{"compound": "In2GaP3", "space_group": "Imm2", "system": "-0.8% uniaxial strain along [001]", "method": "PET-OMat-S (machine-learned potential)", "lowest optical phonon frequency at Γ (imaginary shown as negative) [cm⁻¹]": 66.53}
{"compound": "hcp Ir", "space_group": "P63/mmc", "method": "GFN1-xTB (tight binding)", "V/N [Å³/atom]": 15.4, "expt.": "Ir (Fm-3m): volume = 14.15 Å³/atom (diffraction)"}
{"compound": "rock-salt zirconium nitride", "system": "at 10 GPa", "method": "PBE", "density of states within about 0.2 eV of the Fermi energy [states/eV per atom]": 0.328, "average Fermi velocity [10⁵ m/s]": 10.28, "isotropic shear modulus μ (Hill approximation) [GPa]": 167.4, "Young's modulus E in the Hill approximation [GPa]": 421.8, "elastic stiffness c11 [GPa]": 631.2, "elastic stiffness c12 [GPa]": 123.5, "expt.": "ZrN (Fm-3m) at ambient pressure: C11 = 471 GPa (295 K, neutron scattering), C12 = 88 GPa (295 K, neutron scattering); ZrN (fcc, Fm-3m) at ambient pressure: Young's modulus = 510 GPa; ZrN (rock salt, Fm-3m) at ambient pressure: shear modulus = 153 GPa (average shear modulus)"}
{"compound": "ordered Mg0.5Zn0.5O", "space_group": "P3m1", "system": "(0001) in-plane biaxial strain of +3.6%", "method": "PET-OMAD-S (machine-learned potential)", "V/N [Å³/atom]": 12.0}
{"compound": "Cu3Pd5", "space_group": "I4/mmm", "system": "on the lattice of Cu3Ni5", "method": "PBE", "calculated band gap [eV]": 0.00}
{"compound": "Hf5As5O2", "space_group": "C2/m", "method": "r2SCAN", "density of states within about 0.4 eV of the Fermi energy [states/eV per atom]": 0.335}
{"compound": "PbSiAs2", "space_group": "R3m", "method": "revPBE+D3(BJ)", "elastic stiffness c44 [GPa]": -14.44}
{"compound": "CsAuTe", "space_group": "Pmma", "system": "(001) biaxial strain, ε∥ = -3.6%, ε⊥ = 0", "method": "PBEsol", "strain energy Es [meV atom⁻¹]": 12.21, "mean in-plane stress σ∥ (positive = tensile) [GPa]": -1.566}
{"compound": "Lu2CoSi4O12", "space_group": "C2/m", "method": "PBE+U", "lattice parameter a [angstrom]": 6.910, "b-axis length [angstrom]": 14.41, "cell length c [angstrom]": 4.815, "β angle of the conventional unit cell [deg]": 101.8}
{"compound": "sodium ferrate", "space_group": "Cmcm", "method": "PBEsol", "calculated band gap [eV]": 0.52}
{"compound": "Bi4Sb2Te9", "system": "isolated sheet", "method": "MACE-MPA-0 (machine-learned potential)", "formation enthalpy [eV/atom]": -0.23}
{"compound": "ordered PbS0.5Se0.5", "space_group": "P-3m1", "method": "PBEsol", "average electron effective mass [m_0]": 0.23}
{"compound": "KTlSnF6", "space_group": "P3m1", "method": "PBE", "V/N [Å³/atom]": 17.6}
{"compound": "Al3B5N8", "space_group": "Pmm2", "system": "at 0.5 GPa", "method": "rev-vdW-DF2", "remark": "doubtful", "harmonic mean of the directional hole effective masses [m_0]": 1.104}
{"compound": "TaTiO4", "space_group": "P-421m", "method": "MACE-MPA-0 (machine-learned potential)", "isotropic shear modulus μ (Hill approximation) [GPa]": 76.89, "Young's modulus E in the Hill approximation [GPa]": 203.7, "elastic stiffness c11 [GPa]": 245.3, "elastic stiffness c12 [GPa]": 180.5, "elastic stiffness c13 [GPa]": 145.4, "elastic stiffness c33 [GPa]": 313.7}
{"compound": "Ir3Pb", "space_group": "Pm-3m", "method": "rev-vdW-DF2", "lowest optical phonon frequency at Γ (imaginary shown as negative) [cm⁻¹]": 46.88}
{"compound": "lutetium tantalate", "space_group": "P-4m2", "system": "at 2.5 GPa", "method": "AM05", "V/N [Å³/atom]": 10.7, "expt.": "LuTaO4 (P2/c) at ambient pressure: volume = 11.92 Å³/atom (diffraction)"}
{"compound": "tantala", "space_group": "Cm", "system": "shear strain of +1.5% between the [010] and [001] directions", "method": "r2SCAN", "average electron effective mass [m_0]": 2.33}
{"compound": "scandium aluminate", "space_group": "Cm", "method": "SevenNet-l3i5 (machine-learned potential)", "formation enthalpy [eV/atom]": -3.14}
{"compound": "Fe5CoNi4", "space_group": "P2/m", "system": "(001) in-plane biaxial strain of +1%", "method": "PBEsol", "density of states within about 0.2 eV of the Fermi energy [states/eV per atom]": 0.790, "spin polarization P close to the Fermi level [%]": -36.38, "maximum local spin moment [μ_B]": 2.554, "strain energy Es [meV atom⁻¹]": 3.018, "mean in-plane stress σ∥ (positive = tensile) [GPa]": 4.203}
{"compound": "ordered Cd0.2Hg0.8S", "space_group": "I-4m2", "method": "LDA", "formation enthalpy [eV/atom]": -0.43}
{"compound": "MnCrP2", "space_group": "P-3m1", "method": "PET-OMat-S (machine-learned potential)", "formation enthalpy [eV/atom]": -0.50}
{"compound": "TiMoIrAg", "space_group": "Pmm2", "method": "rSCAN", "remark": "doubtful: it includes the strain energy of another functional's geometry", "formation enthalpy [eV/atom]": -0.04}
{"compound": "NbMo3S8", "space_group": "Imm2", "system": "(001) in-plane biaxial strain of +1%", "method": "GFN1-xTB (tight binding)", "density of states within about 0.4 eV of the Fermi energy [states/eV per atom]": 0.329}
{"compound": "Sr2HfPbO6", "space_group": "Fm-3m", "system": "at 4.5 GPa", "method": "MACE-MPA-0 (machine-learned potential)", "V/N [Å³/atom]": 14.4}
{"compound": "MoNiCu", "space_group": "P3m1", "method": "PBE", "formation enthalpy [eV/atom]": 0.20}
{"compound": "hafnium germanate", "space_group": "R-3m", "method": "AM05", "harmonic mean of the directional hole effective masses [m_0]": 0.969}
{"compound": "alpha-quartz SiO2", "space_group": "P3121", "system": "-0.75% biaxial strain in the (0001) plane", "method": "PBE+D4", "calculated band gap [eV]": 5.61, "expt.": "unstrained SiO2 (quartz, P3121): band gap = 9.0 eV (approximate)"}
{"compound": "InGa2SbBi2", "space_group": "P3m1", "system": "(0001) in-plane biaxial strain of +1.5%", "method": "r2SCAN", "density of states within about 0.2 eV of the Fermi energy [states/eV per atom]": 0.058, "strain energy Es [meV atom⁻¹]": 3.903, "mean in-plane stress σ∥ (positive = tensile) [GPa]": 1.293}
{"compound": "SmNd", "space_group": "P63/mmc", "method": "PBEsol", "magnetization M [μB/atom]": 5.29}
{"compound": "GeSSe", "space_group": "I212121", "method": "LDA", "remark": "doubtful: it relaxed to a cell whose proportions differ from the given one's by over 8%", "formation enthalpy [eV/atom]": -0.31}
{"compound": "cesium hexabromoselenate", "space_group": "Fm-3m", "method": "PBEsol", "calculated band gap [eV]": 1.74}